Tl<sub>10</sub>Hf<sub>5</sub>O<sub>2</sub>F<sub>30</sub> (P-1) was studied in r²SCAN+rVV10, where its calculated bandgap energy equals 2.52 eV.
Measurements on Se0.5Te0.5 (alloy, P3121) find an optical gap of 0.75 eV (approximate, nominal composition, optical absorption). Te3Se3 (R-3) was studied in HSE06 with spin-orbit coupling, where its calculated bandgap energy equals 1.61 eV.
Within G0W0 with spin-orbit coupling, Ba<sub>2</sub>Ge<sub>4</sub>Te<sub>3</sub>Se<sub>7</sub> (Ima2) is found to have a calculated bandgap energy of 1.86 eV.
Measurements on ZrO2 (phase not stated) find a band gap of 5.8 eV. zirconia (Pbca) was studied in DFT-HSE06, where its calculated bandgap energy equals 5.44 eV.
Within r²SCAN+rVV10, Na<sub>2</sub>Sn<sub>2</sub>S<sub>3</sub> (Cm) is found to have a calculated bandgap energy of 1.59 eV.
Within DFT-r2SCAN, lithium cyanamide (I4/mmm) is found to have a calculated bandgap energy of 4.05 eV.
Within DFT-HSE06, Mg<sub>8</sub>CuAg<sub>7</sub>Sb<sub>8</sub> (F-43m) is found to have a calculated bandgap energy of 0.00 eV.
Within DFT-HSE06, NaGaAs<sub>4</sub> (Pnma) is found to have a calculated bandgap energy of 0.84 eV.
Mg<sub>2</sub>SbN<sub>3</sub> (Imm2) was studied in DFT-HSE06, where its calculated bandgap energy equals 2.04 eV.
Within DFT-HSE06, Si<sub>6</sub>O<sub>9</sub>N<sub>2</sub> (R-3c) is found to have a calculated bandgap energy of 6.90 eV.
CaCu2O3 (Pmma) was studied in r²SCAN+U, where its calculated bandgap energy equals 1.34 eV.
Within r²SCAN+rVV10, Tm<sub>3</sub>S<sub>4</sub> (Cmmm) (remark: 4f levels left out) is found to have a calculated bandgap energy of 0.00 eV.
CaAl<sub>2</sub>Ge<sub>2</sub> (P-3m1) was studied in DFT-r2SCAN, where its calculated bandgap energy equals 0.00 eV.
GaCl2F (Immm) was studied in DFT-HSE06, where its calculated bandgap energy equals 5.21 eV.
Within DFT-r2SCAN, Hf<sub>2</sub>OsRh (P4/mmm) is found to have a calculated bandgap energy of 0.00 eV.
CaMgSi<sub>2</sub>As<sub>4</sub> (I-4) was studied in DFT-r2SCAN, where its calculated bandgap energy equals 1.17 eV.
NaLiCa<sub>4</sub>Sb<sub>2</sub>O<sub>2</sub> (P-4m2) was studied in G0W0 with spin-orbit coupling, where its calculated bandgap energy equals 2.17 eV.
Within DFT-HSE06, Y2SiO4(CO3) (P-1) is found to have a calculated bandgap energy of 6.88 eV.
In the lab, P2O5 (amorphous) shows an optical gap of 8.6 eV (UV absorption edge). phosphorus pentoxide (C2/c) was studied in DFT-r2SCAN, where its calculated bandgap energy equals 5.95 eV.
Within DFT-HSE06, RhAlSi<sub>6</sub> (R-3) is found to have a calculated bandgap energy of 0.60 eV.
Within DFT-HSE06, InGaTeSe (R3m) is found to have a calculated bandgap energy of 1.36 eV.
Within DFT-HSE06, Al<sub>7</sub>BN<sub>8</sub> (Cm) is found to have a calculated bandgap energy of 5.06 eV.
ZnSb<sub>2</sub> (P4<sub>1</sub>2<sub>1</sub>2) was studied in HSEsol, where its calculated bandgap energy equals 1.34 eV.
TiFeIrGa (F-43m) was studied in DFT-HSE06, where its calculated bandgap energy equals 0.88 eV.
In experiments on BiSb3Te6 (alloy, R-3m), the band gap is 0.17 eV (FTIR absorption edge). BiSb3Te6 (C2/m) was studied in DFT-HSE06, where its calculated bandgap energy equals 0.55 eV.
LaTaO4 (C2/c) was studied in DFT-HSE06, where its calculated bandgap energy equals 5.69 eV.
Within DFT-r2SCAN, LiCa<sub>2</sub>NiN<sub>2</sub> (P-4m2) is found to have a calculated bandgap energy of 0.00 eV.
Within DFT-HSE06, Fe2Ga3N5 (I-4m2) is found to have a calculated bandgap energy of 2.25 eV.
TaPt3 (Pmmn) was studied in DFT-r2SCAN, where its calculated bandgap energy equals 0.00 eV.
Experimentally, RbCuTeS3 (phase not stated) has a band gap of 1.95 eV. Within r²SCAN+rVV10, RbCuTeS<sub>3</sub> (Pbca) is found to have a calculated bandgap energy of 1.17 eV.
Within DFT-HSE06, KAgTa<sub>2</sub>Si<sub>4</sub>O<sub>14</sub> (P2<sub>1</sub>) is found to have a calculated bandgap energy of 5.47 eV.
Mg2Mn(CN2)3 (P63/mcm) was studied in DFT-HSE06, where its calculated bandgap energy equals 4.29 eV.